Ta3NbC2 (space group P3m1, No. 156); DFT (PBEsol); incompressibility 262 GPa
CdI2-type PdTe2; revPBE; volume per atom 26.2 A^3/atom; vs lab value: volume 23.90 Å³/atom (113 K, diffraction)